intermetallic TaPt2 in Immm / r2SCAN / formation enthalpy -0.79 eV/atom
Hf2VSe3Te3 in P3m1 / rev-vdW-DF2 / net magnetization 0.13 μB/atom
ordered Mg0.25Hg0.75S0.75Te0.25 in P3m1 / PET-OMat-S (machine-learned potential) / compression modulus 44 GPa
AsRhF6 in R-3 / TPSSh / calculated lowest direct band-gap energy E_dir 2.791 eV
zinc tin selenide (ZnSn2Se3) in I4/mmm / PET-OMat-S (machine-learned potential) (remark: without LO-TO splitting) / highest optical phonon frequency at Γ 196 cm-1
Ti2CN in C2/m, uniaxially strained by -3% along [100] / CHGNet 0.3.0 (machine-learned potential) / strain energy per atom 6.144 meV atom⁻¹ / σ (uniaxial, tension positive) -6.669 GPa
H4MnAs3NS6 in R3 / HSE06 / atomic volume 18.8 Å^3/atom; vs experiment: volume 17.63 Å³/atom (93 K, diffraction)
manganese iron germanide (MnFe6Ge) in P-6m2 / PBEsol (remark: doubtful) / atomic volume 10.7 Å^3/atom
Zn2N in P42/mnm, on the lattice of Co2N / PBEsol / density of states within about 0.2 eV of the Fermi energy 0.410 states/eV per atom
ordered Cs0.5Rb0.5F2 in I41/amd / HSE06 (remark: doubtful) / me* 3.77 m0
ZnH12TeO9 in R3, P = 3 GPa / mBEEF (remark: doubtful) / hole effective mass (harmonic mean over directions) 3.793 m0
Rb2MgZnF6 in Fm-3m / PBEsol (remark: doubtful) / hole effective mass (harmonic mean over directions) 4.995 m0